Formula & Space group & System & Method & Result & experiment \\
\hline
tantalum sulfide (Ta2S5) & C2/m, #12 & freestanding sheet, 2-layer-thick film & PBE+D3(BJ) & ionization energy 5.89 eV & - \\
α-quartz silica(0001) surface & P3_121, #152 & thickness t = 5.5 Å & PW91 & electron affinity 4.89 eV & SiO2 (amorphous): electron affinity 0.9 eV (298 K) \\
magnesium mercury oxide (MgHgO2) & P3m1, #156 & (11-20) face, thickness t = 8.4 Å & DFT-PBE & ionization energy 5.49 eV & - \\
SnSi4C5 & R3m, #160 & Sn_{i} (q = 0) defect, calculated in a cell of 30 atoms & HSE06@PBE & calculated widest gap near the Fermi level 1.462 eV; calculated gap between filled and empty levels 1.462 eV & - \\
Al2AsP & P-4m2, #115 & As_{P} (q = 0) defect, pure-element reservoirs, 32-atom supercell & SevenNet-l3i5+D3(BJ) (machine-learned potential) & formation energy 0.29 eV & - \\
Al5Sb2As3 & Cm, #8 & - & PET-MAD-S 1.6 (machine-learned potential) & transverse speed of sound in a polycrystal 2.961 km/s; elastic Debye temperature 333.1 K & - \\
yttrium niobate & P2_1/c, #14 & - & DFT-PBE & volume 13.4 Å³/atom & YNbO4 (C2/c): volume 12.22 Å³/atom (diffraction) \\
intermetallic Ni3Cd2Sn2 & C2/m, #12 & - & DFT-r2SCAN & density of states within about 0.2 eV of the Fermi level 0.556 states/eV per atom & - \\
Ga2SeS & R3m, #160 & freestanding sheet, 1 monolayer & PBE+D3(BJ) & calculated band gap 2.26 eV & - \\
zinc-blende aluminum nitride(110) surface & - & thickness t = 4.7 Å & WC & calculated smallest direct gap 2.110 eV & AlN (F-43m): smallest direct gap 5.93 eV (film, spectroscopic ellipsometry) \\
tungsten mononitride & P6_3/mmc, #194 & Nb_{W} defect (site 2 of 2), substitution level 1/16 & DFT-PBEsol & density of states within about 0.4 eV of the Fermi level 0.336 states/eV per atom & - \\
iridium platinum silicide (IrPtSi2) & P2_1/m, #11 & Pt_{Ir} (q = 0) defect, calculated in a cell of 32 atoms & DFT-PBEsol & density of states within about 0.4 eV of the Fermi level 0.169 states/eV per atom & - \\